DFT results

crystal  space group  case  theory  remark  result  observed
HfGe2SiO8  Pmmm, #47  at 7.5 GPa  mBJ  -  hole mass (harmonic mean over directions) 2.181 m_e  -
Ba2TiSnO6  P4/mmm, #123  -  DFT (r2SCAN)  doubtful  hole mass (harmonic mean over directions) 1.162 m_e  -
WSe3  P4/ncc, #130  -  r2SCAN+rVV10  -  hole mass (harmonic mean over directions) 1.468 m_e  -
ordered InGa0.5Al0.5O3  Cm, #8  +2% biaxial strain in the (001) plane  DFT (PBE)  doubtful  hole mass (harmonic mean over directions) 2.169 m_e  -
Bi2InSbTe6  -  sheet  DFT (r2SCAN)  -  hole mass (harmonic mean over directions) 0.523 m_e  -
LiAlTi2O6  Pmm2  -  DFT (PBE)  doubtful  hole mass (harmonic mean over directions) 3.593 m_e  -
GaAl2P3  Imm2  -  DFT (r2SCAN)  -  hole mass (harmonic mean over directions) 0.319 m_e  -
ordered W0.75Mo0.25Se2  Imm2, #44  +1.5% uniaxial strain along [001]  GFN1-xTB (tight binding)  -  hole mass (harmonic mean over directions) 1.263 m_e  -
ordered Ge0.5Si0.5AsCl  C2, #5  -  GLLB-SC  doubtful  hole mass (harmonic mean over directions) 0.761 m_e  -
Ag4AlVO6  F222, #22  -  DFT (PBE)  doubtful: the gap is so narrow that the bands may be inverted  hole mass (harmonic mean over directions) 1.606 m_e  -
wurtzite GaP  P63mc, #186  -1.5% biaxial strain in the (0001) plane  RPBE  -  hole mass (harmonic mean over directions) 0.257 m_e  unstrained GaP (zincblende, F-43m): hole mass = 0.5 m_e (300 K)
Mg2InGa3O8  R-3m  +1.6% biaxial strain in the (0001) plane  DFT (r2SCAN)  doubtful  hole mass (harmonic mean over directions) 1.600 m_e  -
Ta2O5  Cm, #8  +4.5% uniaxial strain along [001], other dimensions held  DFT (PBE)  -  hole mass (harmonic mean over directions) 2.450 m_e; energy relative to the unstrained cell 23.31 meV/atom; uniaxial stress, positive in tension 11.79 GPa  -
ordered W0.5Mo0.5Se2  P-3m1, #164  at 6 GPa  TPSS  -  hole mass (harmonic mean over directions) 0.767 m_e  -
h-BN  P63/mmc, #194  -  DFT (PBE)  doubtful  hole mass (harmonic mean over directions) 0.960 m_e  -
cubic Na3SbS4  -  at 0.5 GPa  DFT (r2SCAN)  -  hole mass (harmonic mean over directions) 0.966 m_e; melting point 919.6 K  Na3SbS4 (I-43m) at ambient pressure: melting point = 894 K (DSC)
Zn3MoN4  P21  -  DFT (r2SCAN)  -  hole mass (harmonic mean over directions) 0.815 m_e; energy relative to the Pmn21 order 158.4 meV/atom  -
CuBiCl4  C2/m, #12  -  DFT (LDA)  doubtful  hole mass (harmonic mean over directions) 2.022 m_e  -
perovskite KZnF3  Pm-3m, #221  -2.25% uniaxial strain along [001], other dimensions held  DFT (PBE)  doubtful  hole mass (harmonic mean over directions) 1.132 m_e  -
SnPt2S2Te3Se  -  atomically thin sheet, -1.2% uniaxial strain along a shortest lattice vector  vdW-DF-cx  doubtful  hole mass (harmonic mean over directions) 0.629 m_e  -
Ga3SeS2  C2/m, #12  +1.6% biaxial strain in the (010) plane  DFT (LDA)  -  hole mass (harmonic mean over directions) 0.306 m_e  -
Pb2HfGeN4  Cm, #8  -  WC  -  hole mass (harmonic mean over directions) 0.832 m_e  -
K2TlBiCl6  Fm-3m, #225  -  AM05  -  hole mass (harmonic mean over directions) 0.199 m_e  -
Hf2SnGeO8  Immm  -0.8% biaxial strain in the (001) plane  r2SCAN+rVV10  -  hole mass (harmonic mean over directions) 1.625 m_e; energy relative to the unstrained cell 3.341 meV/atom; mean in-plane stress, positive in tension -5.428 GPa  -